DFT results

rVV10 predicts that a two-dimensional crystal of Bi3Se4 in R-3m (2 layers thick) has a density of states within about 0.2 eV of the Fermi level of 0.360 states/eV per atom.
r2SCAN meta-GGA predicts that tin-site antimony (SbSn) in ordered Sn0.125Ge0.875 in Amm2 (1 out of 4) has a lattice constant a of 4.108 Å, a lattice constant b of 8.233 Å, a lattice constant c of 11.63 Å, a mean distance from the doped site to its 4 nearest neighbours of 2.638 Å and a change in volume per atom of 0.959 %.
SCAN predicts that V6Bi3Sb in R3m (remark: doubtful: it includes the strain energy of another functional's geometry) has an energy of mixing from V3Sb2 and V3Bi2 in the R-3m structure of 15.20 meV/atom.
r2SCANh gives ordered Ge0.2Si0.8 in R-3m a calculated widest gap near the Fermi level of 1.175 eV and a calculated gap between filled and empty levels of 1.175 eV. When Ge0.2Si0.8 (alloy, amorphous) is measured, the optical gap is 1.62 eV (film, hydrogenated (a-Si1-xGex:H), glow discharge).
DFT (PBE) predicts that the (11-20) BiRh2SbZr2 surface in R3m (film 4.5 angstroms in thickness) has a mean distance to the nearest neighbour of 2.568 Å, a distance between the film's outermost nuclei of 2.958 Å and a shortest distance between two atoms of 2.455 Å.
r2SCAN meta-GGA predicts that the (010) Nb2O8VW surface in Cmm2 (film 3.4 angstroms in thickness) (remark: not the ground state; doubtful: it includes the strain energy of another functional's geometry) has a surface energy of 1.12 J/m2.
DFT-LDA predicts that the (001) AlN3Sc2 surface in Immm (film 9.2 angstroms in thickness) has an electron affinity of 2.83 eV.
DFT (PBE) predicts that a (11-20)-oriented surface of FePd (iron palladium) in P-6m2 (film 8.2 angstroms in thickness) has a mean distance to the nearest neighbour of 2.537 Å, a distance between the film's outermost nuclei of 6.947 Å and a shortest distance between two atoms of 2.461 Å.
DFT (PBEsol) predicts that a neutral vacant titanium site (VTi) in ordered Hf0.5Zr0.25Ti0.25O2 in I-4 (48 atoms per supercell) has a net spin moment of the cell of 4 μB and a largest spin moment on one atom of 0.584 μB.
PET-MAD-S 1.6 (machine-learned potential) gives the (11-20) surface of alpha-GeTe in R3m (22.9 Å film) a surface energy of 0.37 J/m2.
MACE-MPA-0 (machine-learned potential) gives bismuth-site manganese (MnBi) in a sheet of BiSbTe3 (1 out of 4) a substitution energy of 0.39 eV.
PBE0@PBE predicts that the (010) As2GaIn2P surface in Cm (film 4.2 angstroms in thickness) has a calculated band gap of 2.97 eV.
LAK predicts that the (010) Cd3SeTe2 surface in Imm2 (film 13.5 angstroms in thickness) has an ionization potential of 5.60 eV.
DFT (PBEsol) predicts that fluorite-type strontium chloride in Fm-3m has a volume of 27.6 Å³/atom. Experiment gives it a volume of 28.30 Å³/atom (diffraction).
r2SCAN meta-GGA gives a neutral vacant germanium site (VGe) (next to 4 Si) in Ge2Si3Sn in Imm2 (30-atom cell, chemical potentials of the pure elements) (remark: doubtful: it includes the strain energy of another functional's geometry) a formation energy of 1.36 eV.
PET-MAD-S 1.6 (machine-learned potential) predicts that C2N3Nb6Si in Amm2 has a bulk modulus of 241 GPa.